Q: What does DFT (r2SCAN) give for monoclinic Y6Te5S (C2/m, #12)?
A: The bulk modulus is 62 GPa.

Q: What does DFT (r2SCAN) give for the (130) surface of Th2Al3Si4 (Cmce)?
A: The work function is 3.86 eV.

Task: estimate the r2SCAN+rVV10 result for the (132) tetragonal Cd4BeSe5 surface (I-4, #82).
Answer: surface energy 0.50 J/m2

Q: What does r2SCAN+rVV10 give for YAu (Cmcm)?
A: The volume is 23.4 Å³/atom.
In the lab, YAu (Pm-3m) shows a volume of 22.54 Å³/atom (diffraction).

Task: estimate the DFT (r2SCAN) result for tetragonal Ti4Rh3 (I4/mmm, #139).
Answer: shear modulus 37 GPa and Young's modulus 105 GPa

Task: estimate the DFT (r2SCAN) result for orthorhombic Cd2ZnTe2Se (Cmc2_1, #36).
Answer: magnetic moment 0.00 μB/atom

Task: estimate the DFT (r2SCAN) result for ScTiN2 (R-3m).
Answer: resistivity times mean free path 9.9 10⁻¹⁶ Ω m², resistivity times mean free path, along the best axis 9.9 10⁻¹⁶ Ω m², resistivity times mean free path, along the worst axis 9.9 10⁻¹⁶ Ω m² and spin polarisation of the current, negative for the minority spin 0.00 %

Task: estimate the DFT (r2SCAN) result for a neutral Sb vacancy in tetragonal LaRh2Sb2 (P4/nmm, #129).
Answer: change of the net moment by a vacancy 0.00 μB

Q: What does DD-RSH-CAM with spin-orbit coupling give for triclinic K2Y2B2P4O16(OH)2 (P-1, #2)?
A: The calculated excess of the least direct gap over the band gap by DD-RSH-CAM is 0.03 eV.

Q: What does DFT (r2SCAN) give for tetragonal TbNi2Zn9 (I4_1/amd, #141) (remark: 4f moments left out)?
A: The magnetic moment is 0.00 μB/atom.

Q: What does DFT (r2SCAN) give for monoclinic Zn2HfO4 (C2/m, #12)?
A: The static dielectric constant is 15.4.

Q: What does DFT (r2SCAN) give for ScFeCo2 (R-3m)?
A: The volume is 13.6 Å³/atom.

Q: What does DFT (r2SCAN) give for tetragonal FeCu (P4/mmm, #123)?
A: The shear modulus is 70 GPa and the Young's modulus is 183 GPa.

Task: estimate the DFT (r2SCAN) result for the (30-32) hexagonal GdPtSn surface (P-62m, #189).
Answer: surface energy 1.14 J/m2

Q: What does r2SCAN+rVV10 give for tetragonal BaZnBi2 (I4/mmm, #139)?
A: The bulk modulus is 39 GPa.

Task: estimate the optB86b-vdW result for trigonal Ge2As2Te5 (P-3m1, #164).
Answer: magnetic moment 0.00 μB/atom